DFT results

| compound | symmetry | system | method | remark | result | lab value |
|---|---|---|---|---|---|---|
| KAu$_{2}$As | I$\bar{4}$2d, tetragonal | - | DFT (r2SCAN) | - | atomic volume 32.0 Å³/atom | - |
| CoRhIn$_{4}$ | Pmmm, orthorhombic | periodic 1/1 multilayer | hybrid DFT (HSE06) | - | computed VBM–CBM gap 0.00 eV | - |
| L12 FePt$_{3}$ | - | - | MVS | not the ground state | magnetic moment 1.26 μB/atom | FePt3 (disordered, Fm-3m): saturation moment per atom 1 μB (disordered by plastic deformation, 24.9 at.% Fe) |
| NbSeS | C2/m, monoclinic | - | r²SCAN+D3(BJ) | - | mass density 5.472 g cm⁻³; mean nearest-neighbor separation 2.508 Å; a-axis length 24.94 Å; unit-cell parameter b 3.429 Å; lattice constant c 5.933 Å; conventional unit cell angle β 102.6 deg | - |
| HfZrNi2Ge4 | P4mm | - | MACE-MPA-0 (machine-learned potential) | - | atomic volume 16.2 Å³/atom | - |
| BaSrAu$_{2}$Si$_{2}$ | P$\bar{6}$m2, hexagonal | periodic 2/2 multilayer | DFT (r2SCAN) | - | average DOS within approximately ±0.4 eV of the Fermi level 0.557 states/eV per atom | - |
| NaLiCa$_{2}$Cl$_{6}$ | R3, rhombohedral | periodic 1/1 multilayer | MACE-MPA-0 (machine-learned potential) | - | atomic volume 25.6 Å³/atom | - |
| NbIr$_{3}$ | P6$_{3}$/mmc, hexagonal | - | DFT (r2SCAN) | - | atomic volume 14.9 Å³/atom | NbIr3 (Pm-3m): volume 14.75 Å³/atom (diffraction) |